- tetragonal TlKCl₄ (I4₁/a, no. 88), +1.5% biaxial strain in the (100) plane: PET-MAD-S 1.6 (machine-learned potential) volume 31.2 Å³ per atom; vs experiment: unstrained TlKCl4 (I41/a): volume 30.33 Å³/atom (diffraction)
- Cs2Ba2PAs (P4mm): DFT (r2SCAN) (remark: doubtful) hole mass (harmonic mean over directions) 1.107 m_e
- hexagonal GaCaAsO (P6₃mc, no. 186), +2.25% shear strain between [0001] and [1-100]: HISS (remark: doubtful) electron effective mass 0.27 electron masses
- tetragonal Re₅V₄ (I4/mmm, no. 139): PET-OMat-S (machine-learned potential) elastic constant C44 135.2 GPa, Poisson's ratio (Hill average) 0.292, longitudinal speed of sound in a polycrystal 5.540 km/s, transverse speed of sound in a polycrystal 3.005 km/s, elastic Debye temperature 412.1 K
- kotulskite (PdTe) (P63/mmc), +1.12% shear strain between [1-100] and [0001]: vdW-DF2 density of states within about 0.2 eV of the Fermi level 0.518 states/eV per atom, mean Fermi velocity 5.676 10⁵ m/s
- hexagonal MgAuNb (P6₃/mmc, no. 194): DFT (r2SCAN) bulk modulus 128 GPa
- monoclinic Br (C2/m, no. 12), at 4 GPa: PET-OMat-S+D3(BJ) (machine-learned potential) volume 26.4 Å³ per atom; vs experiment: Br (Cmce) at ambient pressure: volume 32.25 Å³/atom (80 K, diffraction)
- tetragonal Sn₄PdNiRu₂Ta₄ (I-4, no. 82): HSEsol (remark: doubtful) hole mass (harmonic mean over directions) 0.550 m_e
- tetragonal Sn₂Pd₂Nd (I4/mmm, no. 139), -3% uniaxial strain along [100]: DFT (PBEsol) lattice constant c 11.03 Å, density 8.928 g/cm³, mean distance to the nearest neighbour 2.785 Å, shortest distance from Nd to its first shell of neighbours 3.464 Å, longest distance from Nd to its first shell of neighbours 3.630 Å, mean transverse strain 1.502 %
- monoclinic Ta₃Cd₂O₈ (C2/m, no. 12), on the lattice of Mg2Ta3O8: hybrid DFT (HSE06) density of states within about 0.4 eV of the Fermi level 0.177 states/eV per atom
- Nb2GaC (R3m): DFT (r2SCAN) density of states within about 0.2 eV of the Fermi level 0.379 states/eV per atom, mean Fermi velocity 5.024 10⁵ m/s, shear modulus (Hill average) 115.7 GPa, Young's modulus (Hill average) 288.7 GPa, elastic constant C11 337.6 GPa, elastic constant C12 99.17 GPa
- monoclinic As₂O₃ (P2₁/m, no. 11): PET-MAD-S 1.6+D3(BJ) (machine-learned potential) volume 16.0 Å³ per atom; vs experiment: As2O3 (P21/c): volume 15.41 Å³/atom (diffraction)